Formula, Symmetry, System, Theory, Average volume per atom [Å3/atom], experiment
La5Pb2Sb, Pbam, -, r²SCAN+rVV10, 34.8, -
triclinic RhW7S16, "P1, triclinic", -, HSE06+D3, 17.0, -
triclinic Hg7Cd8TaTe8Se8, "P1, triclinic", -, r²SCAN+rVV10, 31.7, -
rhombohedral Ca15HgAl24O52, "R3m, rhombohedral", -, r2SCAN, 14.8, -
monoclinic Rb24La7WSb16O48, "Cm, monoclinic", -, r2SCAN, 21.2, -
cubic Fe7Co24As, "Pm-3m, cubic", -, r2SCAN, 11.1, -
rhombohedral HoU2Ni9, "R-3m, rhombohedral", -, r2SCAN, 13.7, -
Ba4ZrN4, P-1, -, r2SCAN, 22.6, -
triclinic Sc4Tc6Si8C, "P1, triclinic", spin polarisation off, r2SCAN, 14.3, -
Ca3MgPt8, R-3m, -, r2SCAN, 18.5, -
Hf9W4Fe, P63/mmc, -, r2SCAN, 19.7, -
SrZnGe2, P21/m, -, r²SCAN+rVV10, 21.6, -
Li2BaTe2, P-3m1, -, r2SCAN, 31.6, -
trigonal Rb3ScV2O8, "P-3m1, trigonal", -, r²SCAN+rVV10, 16.1, -
monoclinic Sb2AsSe2, "C2/m, monoclinic", -, r²SCAN+D4, 26.8, -
cubic V6FeGa, "Pm-3, cubic", -, r2SCAN, 13.0, -
Zr16NiAs15, Im-3m, -, r2SCAN, 20.2, -
EuCu4P3, P4/mmm, -, r²SCAN+rVV10, 14.7, "volume 15.31 Å³/atom (293 K, diffraction)"
NASICON-type CaZr4(PO4)6, -, -, r²SCAN+rVV10, 14.5, -
half-Heusler ZrRhSb, -, -, r²SCAN+rVV10, 20.7, -
monoclinic Bi8GeSi7O28, "Cm, monoclinic", -, r²SCANh, 13.9, -
tetragonal Cu4ZrTe4, "I-42m, tetragonal", -, optB86b-vdW, 24.7, -
trigonal CsAsTeO6, "P312, trigonal", -, HSE06, 16.7, -
AlAsO3, Pnma, -, r2SCAN, 9.9, -